Calculated properties

Crystal & Space group & Method & Remark & Calculated energy gap [eV] & experiment \\
\hline
F1 O4 P1 Ti1 & C2/c & r²SCAN & - & 3.02 & - \\
N2 Na1 Ta1 & R-3m & r²SCAN & - & 1.63 & - \\
La3 O8 Pb1 V1 & Cmcm & r²SCAN & - & 2.98 & - \\
indium monofluoride (InF) & P4/nmm & r2SCAN+rVV10 & - & 0.00 & - \\
O19 Sc2 Zr8 & P-4m2 & r²SCAN & - & 3.05 & - \\
Ge2 Ho1 Ir1 & Immm & r²SCAN & 4f levels left out & 0.00 & - \\
In2 Li2 S6 Si1 & Cc & r²SCAN & - & 2.65 & band gap 3.61 eV (powder) \\
Co1 O7 P2 Zn1 & P2$_1$/c & r2SCAN+U & - & 3.75 & - \\
Y4CrOS6 & Pmn21 & r²SCAN & - & 0.52 & - \\
Rh2O3(II)-type ferric oxide & - & r2SCAN+U & - & 2.13 & Fe2O3 (hematite, R-3c): band gap 2.2 eV (direct) \\
hafnium diselenide (HfSe$_2$) & R-3m & r2SCAN+rVV10 & - & 0.68 & HfSe2 (P-3m1): band gap 1.13 eV \\
high-temperature monoclinic bismuth phosphate & - & r²SCAN & - & 4.54 & optical gap 4.2 eV (from a Tauc plot for an indirect gap, at an unstated temperature, by diffuse reflectance, on a powder) \\
CaCu3Co4O12 & Im-3 & r²SCAN & - & 0.00 & - \\
La3NS3 & Pnma & r²SCAN & - & 1.66 & - \\
Ba2Y2O5 & C2/m & r²SCAN & - & 3.34 & - \\
Sm3MnGaS7 & P63 & r²SCAN & 4f levels left out & 1.84 & - \\